PBE+SOC gives IrMo (#166) (+4.5% (0001) biaxial strain) a density of states within about 0.2 eV of the Fermi level of 0.891 states/eV per atom and a mean Fermi velocity of 5.494 10⁵ m/s.

PBEsol predicts that C15 CaPd2 (Fd-3m) has a density of states within about 0.2 eV of the Fermi level of 0.570 states/eV per atom.

PBE gives Na2TaNbP4 (C2/m) a density of states within about 0.2 eV of the Fermi level of 0.348 states/eV per atom.

r2SCAN gives Sn4Ni3 (#12) a density of states within about 0.2 eV of the Fermi level of 0.391 states/eV per atom.

vdW-DF predicts that SiPb (#186) (fixed SiIn cell) has a density of states within about 0.2 eV of the Fermi level of 0.197 states/eV per atom and a mean Fermi velocity of 4.199 10⁵ m/s.

r2SCAN predicts that TaMo3N4 (P2/m) has a density of states within about 0.2 eV of the Fermi level of 0.466 states/eV per atom.

rev-vdW-DF2 predicts that Pt2SnSe6 (#164) (+2% (0001) biaxial strain) has a density of states within about 0.2 eV of the Fermi level of 0.204 states/eV per atom, an energy relative to the unstrained cell of 7.674 meV/atom and a mean in-plane stress, positive in tension of 2.700 GPa.

PBE predicts that B2 nickel monoaluminide (#221) (-2.4% strain applied along the [001] axis) has a density of states within about 0.2 eV of the Fermi level of 0.422 states/eV per atom, a mean Fermi velocity of 7.289 10⁵ m/s and a uniaxial stress, positive in tension of -2.207 GPa.

WC gives MgPb (P63/mmc) (on the lattice of PtPb) a density of states within about 0.2 eV of the Fermi level of 0.428 states/eV per atom and a mean Fermi velocity of 8.661 10⁵ m/s.

WC gives manganese telluride (#194) (+1% (0001) biaxial strain) (remark: doubtful) a density of states within about 0.2 eV of the Fermi level of 0.384 states/eV per atom.

r2SCAN gives delta1-molybdenum mononitride a density of states within about 0.2 eV of the Fermi level of 0.532 states/eV per atom, a mean Fermi velocity of 6.461 10⁵ m/s, a shear modulus (Hill average) of 178.5 GPa, a Young's modulus (Hill average) of 461.4 GPa, an elastic constant C11 of 634.6 GPa and an elastic constant C12 of 185.6 GPa. Experiment gives MoN (P63mc) a shear modulus of 190 GPa (ultrasonic sound velocities).

PBE gives Sn8AgAu (#21) (+1.5% (001) biaxial strain, out-of-plane dimension fixed) (remark: doubtful) a density of states within about 0.2 eV of the Fermi level of 0.475 states/eV per atom.

LDA gives nickel diantimonide (#58) (-1% (010) biaxial strain) a density of states within about 0.2 eV of the Fermi level of 0.406 states/eV per atom, an energy relative to the unstrained cell of 2.734 meV/atom and a mean in-plane stress, positive in tension of -2.177 GPa.

PBEsol predicts that BiInS2 (#187) (6 GPa) has a density of states within about 0.2 eV of the Fermi level of 0.280 states/eV per atom and a mean Fermi velocity of 5.061 10⁵ m/s.

PBEsol gives GdPd (Cmcm) (-1.5% uniaxial strain along [010]) a density of states within about 0.2 eV of the Fermi level of 0.745 states/eV per atom, a mean Fermi velocity of 4.341 10⁵ m/s, a spin polarisation near the Fermi level of -12.43 %, a largest spin moment on one atom of 6.837 μB, an energy relative to the unstrained cell of 1.201 meV/atom and a uniaxial stress, positive in tension of -1.153 GPa.

PBE gives TiWO5 (Amm2) a density of states within about 0.2 eV of the Fermi level of 0.089 states/eV per atom.